First-principles data

We ran DFT-HSE06 on NbAl₅ (R32, rhombohedral) and found that its formation energy per atom is -0.29 eV/atom.
When MgLuCu₂ (Fm-3m, cubic) is calculated with r2SCAN+D4, the calculated band-gap energy is 0.00 eV.
We ran DFT (LDA) on CoCuAuNi₂ (P4mm, tetragonal) ((001) plane strained biaxially by -0.8%) and found that its total magnetic moment per atom is 0.48 μ_B/atom.
We ran r2SCAN+D3(BJ) on Ti4Ta4TeSe3 (I4mm) (on the lattice of Hf4Ta4TeSe3) (remark: doubtful) and found that its C11 is 180.1 GPa, its C12 is 30.05 GPa, its C33 is 26.74 GPa, its νH is 0.155, its longitudinal wave velocity of the polycrystalline aggregate is 3.135 km s⁻¹ and its Debye temperature from elastic constants is 238.8 K.
When Si₄AsN₃O₂ (Cc, monoclinic) (ordered P1 structure with 31% unlike-atom pairs) is calculated with DFT-HSE06, the formation energy per atom is -1.36 eV/atom.
When RbIn₂TlSe₄ (P-6m2, hexagonal) is calculated with DFT-HSE06, the calculated smallest valence-to-conduction band gap at the same k-point is 1.701 eV and the reciprocal of the direction-averaged inverse hole effective mass is 0.738 m_0.
We ran DFT-r2SCAN on Au2CdGeS4 (Pmn21) and found that its crystal density is 6.287 g/cm3, its mean NN distance is 2.297 angstrom, its lattice constant a is 7.872 angstrom, its b lattice parameter is 7.205 angstrom, its c-axis lattice parameter is 6.587 angstrom and its average nearest-neighbor distance at the 4-coordinate Au site is 2.642 angstrom.
We ran rev-vdW-DF2 on β-GaSe (P63/mmc) (-1% uniaxial strain along [11-20]) and found that its atomic volume is 24.9 Å^3/atom. When unstrained GaSe (P63/mmc) is measured, the volume is 24.13 Å³/atom (diffraction).
When SrPdAs₂O₆ (R3m, rhombohedral) is calculated with DFT-HSE06 (remark: doubtful: it includes the strain energy of another functional's geometry), the formation energy per atom is -1.20 eV/atom.
We ran BEEF-vdW on In₂SnC (P6₃/mmc, hexagonal) and found that its N(E) within ~0.2 eV of EF is 0.342 states/eV per atom.
We ran DFT-HSE06 on Hf₂Cu₂PbSiAs₂ (P-4m2, tetragonal) (remark: without LO-TO splitting) and found that its highest Γ-point phonon frequency is 324 cm-1.
We ran r2SCAN-L on Hf₂ZrN₂ (R3m, rhombohedral) and found that its atomic volume is 14.1 Å^3/atom.